Simulation summary

Experimentally, RuSe2 (Pa-3) has a formation enthalpy of -161.5 kJ/mol (pyrite type, 298 K). According to HSEsol, cubic RuSe2 has a heat of formation of -0.7 eV per atom.
When BeO (P63mc) is measured, the bulk modulus is 224 GPa (wurtzite). According to r2SCAN+D4, wurtzite BeO [No. 186] has a bulk modulus of 228 GPa.
When LuPt3 (Pm-3m) is measured, the volume is 16.33 Å³/atom (diffraction). At the MACE-MPA-0 (a learned potential that was trained on PBE), at its own relaxed structure and not DFT's level, L12 LuPt3 [Pm-3m] shows an average volume per atom of 17 A^3/atom.
At the PET-OMat (a learned potential that was trained on PBE), at its own relaxed structure and not DFT's level, TiCl4 [No. 14] shows a heat of formation of -1.6 eV per atom.
Experimentally, RbH (Fm-3m) has a formation enthalpy of -52.3 kJ/mol, or -0.271 eV/atom (powder, tabulated standard enthalpy of formation). At the LAK level, rock salt RbH shows a heat of formation of -0.3 eV per atom.
According to PBE0, Co2Al5 [No. 194] has a spin magnetic moment μ_S on the cobalt atom of 0.00 Bohr magnetons.
As measured, Ti3O5(OH)2 (layered trititanate, C2/m) has a band gap of 3.65 eV (nanostructure, UV-vis diffuse reflectance). According to LAK, Ti3O5(OH)2 [No. 12] (on the r2SCAN+rVV10 structure) has a theoretical E_g^dir of 3.71 eV.
When Sr2RuO4 (I4/mmm) is measured, the Debye temperature is 414 K (polycrystal, calorimetric). At the HSE06+D3 level, K2NiF4-type Sr2RuO4 shows a θ_D of 515 K.
Experiment gives Bi2S3 (Pnma) a bulk modulus of 36.6 GPa (pressure-volume equation of state). At the rev-vdW-DF2, under hydrostatic pressure level, bismuthinite (Bi2S3) [Pnma] shows a bulk modulus of 35 GPa.
Experiment gives NdScO3 (Pnma) a static permittivity of 27 (perovskite, polycrystal). According to DFT (LDA), perovskite NdScO3 has a static dielectric constant ε_0 of 24.
Measurements on TbO2 (Fm-3m) find an ordered moment of 6.25 μB (for Tb). At the r2SCAN0 level, fluorite TbO2 [No. 225] (4f electrons in the valence) shows a spin magnetic moment μ_S on the terbium atom of 6.71 Bohr magnetons.
In experiments on Ba2ZnSi2O7 (C2/c), the volume is 14.81 Å³/atom (293 K, diffraction). According to revPBE, Ba2ZnSi2O7 [No. 15] has an average volume per atom of 16 A^3/atom.
When KNbO3 (perovskite, Amm2) is measured, the bulk modulus is 138 GPa. According to DFT-PBEsol, KNbO3 [Pm-3m] has a bulk modulus of 191 GPa.
Measurements on ThO2 (Fm-3m) find a formation enthalpy of -1227 kJ/mol (298 K). According to HSEsol, ThO2 [No. 225] has a heat of formation of -4.1 eV per atom.
At the r2SCAN+rVV10 level, chalcopyrite ZnSnP2 shows an aggregate shear modulus of 43.5 GPa, a polycrystalline Young's modulus E of 110 GPa, an isotropic Poisson's ratio of 0.260, an elastic constant C11 of 114 GPa, an elastic constant C12 of 56.7 GPa and an elastic constant C13 of 56.9 GPa.
According to RPBE, iridarsenite (IrAs2) [P21/c] has a heat of formation of -0.4 eV per atom.
As measured, Cs2CdGe3Se8 (P212121) has a band gap of 2.49 eV (orthorhombic). According to G0W0 from HSE06, Cs2CdGe3Se8 [No. 19] (on the r2SCAN+rVV10 structure) has a theoretical E_g^dir of 3.14 eV.
Measurements on FePd3 (Pm-3m) find a formation enthalpy of -63.99 kJ/mol (high-temperature direct synthesis calorimetry). According to HSEsol, L12 FePd3 has a heat of formation of -0.3 eV per atom.
When ZrO2 (P21/c) is measured, the band gap is 5.5 eV. At the B3LYP level, monoclinic ZrO2 [No. 14] shows a theoretical band-gap energy of 5.6 eV.
In the lab, Cs2Hg6S7 (P42nm) shows a band gap of 1.63 eV (single crystal, direct, undoped). At the DFT-HSE06 level, Cs2Hg6S7 [P42nm] shows a theoretical E_g^dir of 1.43 eV.
In the lab, Fe4Al13 (C2/m) shows a = 15.495, b = 8.084, c = 12.491 Å (monoclinic, powder XRD, on the paper's own axes). At the DFT (LDA) level, theta-Fe4Al13 [C2/m] shows a cell length a of 15.170 angstrom, a lattice parameter b of 7.887 angstrom, a c of 12.221 angstrom and a beta of 107.67 deg.
According to PET-OMAD, Reuss's bound at 300 K, on a structure that the potential relaxed and DFT didn't, KAl3(SO4)2(OH)6 [R-3m] has a bulk modulus of 42 GPa.
Measurements on YSi2 (P6/mmm) find a = 3.83, c = 4.14 Å (diffraction). According to MS2, YSi2 [P6/mmm] has a cell length a of 4.023 angstrom and a c of 4.016 angstrom.
Experiment gives Cr (Im-3m) a bulk modulus of 160.3 GPa (293 K). According to r2SCAN, Reuss's bound at 300 K, Cr [Im-3m] has a bulk modulus of 99 GPa.
As measured, TmFeO3 (Pnma) has a = 5.576, b = 7.584, c = 5.251 Å (diffraction, on the paper's own axes). At the revPBE level, orthorhombic perovskite TmFeO3 shows a cell length a of 5.634 angstrom, a lattice parameter b of 7.690 angstrom and a c of 5.257 angstrom.
According to r2SCAN0, GdPd [No. 63] has a spin magnetic moment μ_S on the gadolinium atom of 7.20 Bohr magnetons.
At the r2SCAN+rVV10 level, Fe4O5 [No. 63] shows an elastic constant C33 of 303 GPa, an elastic constant C44 of 77.0 GPa and an elastic constant C66 of 91.1 GPa.
At the revPBE+D3 level, La4FeSb2S10 [Pbcm] shows a theoretical E_g^dir of 0.13 eV.
Measurements on Y5Sn3 (P63/mcm) find a = 8.902, c = 6.536 Å (hexagonal, hP16). According to PBE0, Y5Sn3 [No. 193] has a cell length a of 8.935 angstrom and a c of 6.577 angstrom.
In experiments on HgSe (F-43m), the bulk modulus is 51.6 GPa (zinc blende, high-pressure elastic constant measurement). According to BEEF-vdW, tiemannite (HgSe) has a bulk modulus of 37 GPa.
Measurements on Nb3Pb (Pm-3n) find a formation enthalpy of -41.6 kJ/mol (high-temperature direct synthesis calorimetry). According to DFT-PBE, A15 Nb3Pb has a heat of formation of 0.1 eV per atom.
At the vdW-DF-cx level, monoclinic Cu2GeS3 shows an average volume per atom of 18 A^3/atom.